* KTlZn$_{2}$As$_{2}$ (potassium thallium zinc arsenide) (P$\bar{3}$m1, trigonal), using the KTlZn$_{2}$P$_{2}$ cell parameters: DFT-r2SCAN hole effective mass m$_{h}$* harmonically averaged over directions 0.170 m0
* vacancy-ordered double perovskite rubidium hexachlorostannate: GW (G₀W₀@PBE) theoretical lowest direct bandgap 5.006 eV [measured: optical gap = 4.42 eV (powder, diffuse reflectance)]
* CaTlSbCl$_{6}$ (P312, trigonal): TASK hole effective mass m$_{h}$* harmonically averaged over directions 2.049 m0
* C12H8AgN5O3 (C2), 1 GPa: r²SCAN+D3(BJ) electron effective mass m* 2.17 m0
* K2NiF4-type calcium orthogermanate, +0.75% biaxial strain parallel to (100): CHGNet 0.3.0 (machine-learned potential) volume 12.2 Å³/atom [measured: unstrained Ca2GeO4 (Pnma): volume = 14.46 Å³/atom (295 K, diffraction)]
* Li$_{2}$MgCl$_{4}$ (lithium magnesium chloride) (Cmmm, orthorhombic): DFT-PBEsol (remark: without LO-TO splitting) top zone-centre optical mode 381 cm-1
* ordered ReSSe$_{0.5}$Te$_{0.5}$, 2D form: TASK electronic density of states near the Fermi level (within about 0.2 eV) 0.308 states/eV per atom
* Mg-Sc-Co compound Mg$_{2}$Sc$_{2}$Co (I4/mmm, tetragonal): LAK (remark: doubtful: it relaxed to a cell whose proportions differ from the given one's by over 8%) formation enthalpy -0.20 eV/atom
* cubic SrVO3 (Pm-3m), +6.75% shear strain between [110] and [001]: DFT (LDA) (remark: doubtful) strain energy per atom 19.55 meV/atom, shear stress component 8.587 GPa
* Cs$_{2}$LuScSe$_{4}$ (cesium lutetium scandium selenide) (R$\bar{3}$m, rhombohedral): DFT-PBEsol C$_{13}$ 24.48 GPa, C$_{33}$ 87.26 GPa, C$_{44}$ 26.69 GPa, ν$_{VRH}$ 0.246, polycrystalline longitudinal sound velocity 3.610 km s⁻¹, isotropic aggregate V$_{S}$ 2.096 km s⁻¹
* Zn$_{2}$V$_{3}$MnO$_{8}$ (zinc vanadium manganese oxide) (R$\bar{3}$m, rhombohedral), -1.5% biaxial strain parallel to (0001): DFT-r2SCAN magnetization M 0.71 μ_B/atom
* In7GaSe4S4 (P3m1), +3% biaxial strain in the (0001) plane: evGW0@r²SCAN theoretical bandgap 0.96 eV